{"compound": "trigonal CsRb2Na3P2", "space_group": "P3m1", "system": "gap: HSE06, wavelength: 589, thickness: 500", "method": "r2SCAN with independent particles and HSE06's gap, where absorption reaches 1 per μm", "photon energy at which absorption reaches 1 per μm [eV]": 0.65}
{"compound": "zinc-blende InN", "method": "mBJ", "calculated excess of the least direct gap over the band gap in mBJ [eV]": 0.00}
{"compound": "cubic CsBaCrF6", "space_group": "F-43m", "method": "r2SCAN+U", "volume [Å³/atom]": 16.7}
{"compound": "tetragonal Cs2MnF4", "space_group": "I4/mmm", "method": "r2SCANh", "largest atomic moment [μB]": 4.22, "magnetisation [T]": 0.00, "lead of parallel spins over the best other order [meV per magnetic atom]": -22}
{"compound": "vacancy-ordered double perovskite K2PdBr6", "method": "r2SCAN+rVV10", "magnetic moment [μB/atom]": 0.00}
{"compound": "orthorhombic Ag2Se", "space_group": "Cmcm", "system": "spin polarisation off", "method": "r2SCAN", "volume [Å³/atom]": 22.9, "measured": "Ag2Se (P212121): volume = 19.80 Å³/atom (diffraction)"}
{"compound": "triclinic LaAuO2(SeO3)", "space_group": "P-1", "method": "r2SCAN+rVV10", "volume [Å³/atom]": 15.9}
{"compound": "LaAuO2", "space_group": "Pnnm", "method": "r2SCAN", "formation energy [eV/atom]": -2.24}
{"compound": "orthorhombic Ta2NbO6", "space_group": "Immm", "method": "r2SCAN", "density [g/cm³]": 7.68, "energy above competing phases [meV/atom]": 18, "cohesive energy [eV/atom]": 7.25}
{"compound": "rhombohedral NaTmO2", "space_group": "R-3m", "method": "HSE06", "remark": "4f levels left out", "calculated least direct gap [eV]": 6.09}
{"compound": "tetragonal CaPt(CN)4", "space_group": "P4/mmm", "method": "r2SCAN", "volume [Å³/atom]": 17.4}
{"compound": "RbNa(N3)2", "space_group": "C2/c", "method": "r2SCAN", "magnetic moment [μB/atom]": 0.00}
{"compound": "Ga6Al2S9", "space_group": "P3m1", "method": "r2SCAN+rVV10", "magnetic moment [μB/atom]": 0.00}
{"compound": "monoclinic K2PdF4", "space_group": "C2/m", "method": "r2SCANh", "magnetic moment [μB/atom]": 0.00}
{"compound": "Sr2MgS3", "space_group": "P-3m1", "method": "r2SCAN+rVV10", "bulk modulus [GPa]": 61}
{"compound": "orthorhombic RbLiAl2Se4", "space_group": "Ima2", "method": "HSEsol", "volume [Å³/atom]": 31.1}